When NbFeBe (Imma, no. 74) is calculated with r²SCAN (remark: 57% if the elements aren't told apart), the share of the equilibrium shape on its main form of face is 22 %.
When a neutral vacant N site (VN) in NaMgN (P4/nmm, no. 129) is calculated with r²SCAN, the change of the net moment by a vacancy is 0.00 μB.
When TlAgS (Pnma, no. 62) is calculated with derived from a search for surface states (r2SCAN+rVV10), the share of the crystal's semilocal gap that the face keeps is 95 %.
When Ti₅VC₃ (C2/m, no. 12) is calculated with r²SCAN, the mean surface energy of the equilibrium shape is 2.06 J/m², the share of the equilibrium shape on its main form of face is 35.9 %, the flatness of the equilibrium shape is 1.36, the elongation of the equilibrium shape is 1.01, the sphericity of the equilibrium shape is 0.88 and the formation energy of a 5 nm particle is -0.452 eV per atom.
We ran r2SCAN+rVV10 on a (010)-oriented La₄GeTe₃ surface (Cmmm, no. 65) and found that its surface energy is 0.7 J/m².
When Hg₃Te₂S (Imm2, no. 44) is calculated with r2SCAN+rVV10, the elongation of the equilibrium shape is 1.04, the flatness of the equilibrium shape is 1.09, the mean surface energy of the equilibrium shape is 0.268 J/m², the formation energy of a 5 nm particle is -0.090 eV per atom and the sphericity of the equilibrium shape is 0.91.
We ran the study of a defect (r2SCAN+rVV10, against HSE06's band edges) on interstitial Br (Brᵢ) in As₂Te₂Se (R3̄m, no. 166) and found that its defect's formation energy in mid-gap, under the growth that favours it is 2.30 eV and its interstitial's formation energy in mid-gap, from its element is 1.22 eV.
When Zr₅Ge₃C (P6₃/mcm, no. 193) is calculated with r²SCAN, the net magnetic moment is 0.0 μB per atom.
When Cr₁₇Cu₁₈Al₁₈ (P4mm, no. 99) (spin-restricted) is calculated with r²SCAN, the density is 6.32 g/cm³, the cohesive energy is 3.73 eV/atom and the states at Fermi level is 0.381 per eV per atom.
We ran r2SCAN+rVV10 on PdB₁₂S₁₁O₅₄ (P1, no. 1) and found that its density is 2.91 g/cm³, its energy above competing phases is 58 meV/atom and its cohesive energy is 5.11 eV/atom.
When a (110)-oriented rutile TaO₂ surface (P4₂/mnm, no. 136) is calculated with r²SCAN, the surface energy is 1.3 J/m².
When CePdCuSi₂ (I4̄m2, no. 119) is calculated with r²SCAN, the net magnetic moment is 0.0 μB per atom.
Experimentally, Ca3Ga2Si3O12 (Ia-3d) has a volume of 10.85 Å³/atom (diffraction). When Ca₃Ga₂Si₃O₁₂ garnet is calculated with r²SCAN, the volume is 11 Å³ per atom.
We ran r²SCAN on Rb3Nb(O2)4 (I-42m) and found that its volume is 17 Å³ per atom.
When Ca₅Ge₂N₆ (C2/c, no. 15) is calculated with HSE, the calculated least direct gap is 3.40 eV and the calculated band gap with spin-orbit coupling is 3.24 eV.
We ran r2SCAN+rVV10 on the (100) surface of TmNiSn (Pnma) (no spin) and found that its surface energy is 1.7 J/m².
When Sr2GdMoO6 (P21/c) is calculated with r2SCAN+U, the net magnetic moment is 0.0 μB per atom.
When the (110) surface of ZnInGeAs3 (I-42d) is calculated with r2SCAN+rVV10, the ionization potential is 5.1 eV.
When the (20-21) surface of BaPt (P63/mmc) is calculated with r2SCAN+rVV10, the work function is 2.4 eV.
We ran r²SCAN on Sr3Ta4O12 (Im-3m) and found that its volume is 13 Å³ per atom.
Experiment gives WO3 (P21/c) a band gap of 2.7 eV. When WO3 (R3c) is calculated with HSE, the calculated band gap is 3.7 eV.
We ran r2SCAN+rVV10 on a (021)-oriented NaTlBi₄ surface (Cmcm, no. 63) (remark: perhaps lowered by a distortion) and found that its surface energy is 0.4 J/m².
When a (231)-oriented TaPt₄ surface (I4/m, no. 87) is calculated with r²SCAN, the work function is 5.1 eV.
When BiGa₇Nb₈O₃₂ (P1, no. 1) (spin-restricted) is calculated with r2SCANh, the density is 5.31 g/cm³.
We ran r²SCAN on monoclinic InGaO3 (C2/m) and found that its density is 6.26 g/cm³, its energy above competing phases is -1 meV/atom and its cohesive energy is 4.72 eV/atom.
When Ga0.75Al0.25As (alloy, F-43m) is measured, the band gap is 1.81 eV (film, 300 K, direct, reflectivity). We ran GW (G₀W₀@r2SCAN) on luzonite Ga₃AlAs₄ (P4̄3m, no. 215) (start: r²SCAN) and found that its calculated band gap is 1.8 eV.
We ran r²SCAN on a (101)-oriented SrPdCu surface (Imma, no. 74) and found that its adsorption energy of H by r2SCAN is -0.59 eV, its adsorption energy of S by r2SCAN is -2.758 eV and its adsorption energy of H less that of S by r2SCAN is 2.16 eV.
When LaLu₆In₅O₁₈ (Cm, no. 8) is calculated with r2SCANh, the formation energy is -3.0 eV per atom.
We ran HSE06+D3 on Ag₂GeTe₂Se (Cmc2₁, no. 36) and found that its formation energy is -0.1 eV per atom.
We ran r²SCAN on AgTiF6 (P-1) and found that its net magnetic moment is 0.0 μB per atom.
We ran r2SCAN+rVV10 on AgZn₂GaSe₄ (I4̄2m, no. 121) and found that its density is 5.53 g/cm³, its energy above competing phases is 9 meV/atom and its cohesive energy is 3.21 eV/atom.
We ran r²SCAN on a (011)-oriented beta-HgCrO₄ surface (spin-restricted) and found that its surface energy is 0.3 J/m².